When cubic BTO (Pm-3m) is calculated with PBE0, the a-axis lattice constant is 3.977 Å. Experimentally, it has a = 4.012 Å (cubic perovskite, phase stable above 393 K).

When rock-salt yttrium mononitride is calculated with r²SCAN+D3, the a-axis lattice constant is 4.879 Å. Experimentally, it has a = 4.877 Å (NaCl type, 296 K).

When rock-salt potassium chloride (Fm-3m) is calculated with HSE06+D3, the a-axis lattice constant is 6.194 Å. Experimentally, KCl (Fm-3m) has a = 6.27 Å (NaCl type).

When ferroelectric lithium tantalate (R3c) is calculated with PBEsol, the a-axis lattice constant is 5.141 Å and the c is 13.780 Å. As measured, LiTaO3 (R3c) has a = 5.154, c = 13.784 Å (rhombohedral R3c).

We ran rev-vdW-DF2 on Ca<sub>5</sub>(BO<sub>3</sub>)<sub>3</sub>F (Cm) and found that its a-axis lattice constant is 8.131 Å, its b lattice parameter is 16.080 Å, its c is 3.528 Å and its lattice angle β is 100.64 °. When Ca5(BO3)3F (Cm) is measured, a = 8.129, b = 16.051, c = 3.539 Å (diffraction structure determination, on the paper's own axes).

We ran revTPSS on indium(I) iodide (Cmcm) and found that its a-axis lattice constant is 4.769 Å, its b lattice parameter is 12.535 Å and its c is 4.772 Å. In the lab, InI (Cmcm) shows a = 4.75, b = 12.76, c = 4.91 Å (diffraction, on the paper's own axes).

When Sr<sub>2</sub>Bi<sub>2</sub>O<sub>5</sub> (Pnma) is calculated with r2SCAN, the a-axis lattice constant is 14.402 Å, the b lattice parameter is 6.183 Å and the c is 7.670 Å. In experiments on it, a = 14.293, b = 6.172, c = 7.651 Å (XRD, on the paper's own axes).

We ran AM05 on diopside (calcium magnesium metasilicate) and found that its a-axis lattice constant is 9.817 Å, its b lattice parameter is 8.944 Å, its c is 5.291 Å and its lattice angle β is 106.44 °. Measurements on CaMgSi2O6 (C2/c) find a = 9.752, b = 8.926, c = 5.248 Å (powder XRD, on the paper's own axes).

We ran HSEsol on Tl<sub>6</sub>SI<sub>4</sub> (P4/mnc) and found that its a-axis lattice constant is 9.113 Å and its c is 9.686 Å. As measured, Tl6SI4 (P4/mnc) has a = 9.176, c = 9.588 Å (293 K, diffraction).

We ran PBE+D3 on B1 holmium mononitride and found that its a-axis lattice constant is 4.839 Å. Experimentally, it has a = 4.87 Å (diffraction).

When fluorite-type SrCl2 (Fm-3m) is calculated with AM05, the a-axis lattice constant is 6.970 Å. When it is measured, a = 6.99 Å (CaF2 type).

When 3R-cuprous ferrite is calculated with vdW-DF2, the a-axis lattice constant is 3.134 Å and the c is 17.435 Å. In the lab, it shows a = 3.04, c = 17.17 Å (3-layer polytype, powder).